orthorhombic TlBiMo2O6 in Pmm2
functional: TPSS
density of electronic states g(E) within roughly 0.2 eV on either side of the Fermi level: 0.281 states/eV per atom

HfTiSe4, freestanding sheet, +4% uniaxial strain along a shortest lattice vector, other dimensions held
functional: DFT (LDA)
density of electronic states g(E) within roughly 0.2 eV on either side of the Fermi level: 0.113 states/eV per atom
strain energy per atom: 12.77 meV/atom
uniaxial stress as force per unit width (positive for tension): 2.635 N/m

fcc Cu
functional: revPBE
density of electronic states g(E) within roughly 0.2 eV on either side of the Fermi level: 0.309 states/eV per atom
mean Fermi speed: 10.84 10⁵ m/s
shear modulus (VRH average): 47.55 GPa
Young's modulus E in the Hill approximation: 126.8 GPa
elastic constant C11: 159.9 GPa
elastic constant C12: 110.3 GPa
measured: shear modulus 46 GPa (fcc), Young's modulus 117 GPa (fcc), C11 170 GPa (single crystal, 300 K, ultrasonic pulse-echo), C12 123 GPa (fcc, single crystal, 298 K)

trigonal CdSiAs2 in P3m1
functional: DFT-r2SCAN
density of electronic states g(E) within roughly 0.2 eV on either side of the Fermi level: 0.336 states/eV per atom
mean Fermi speed: 3.726 10⁵ m/s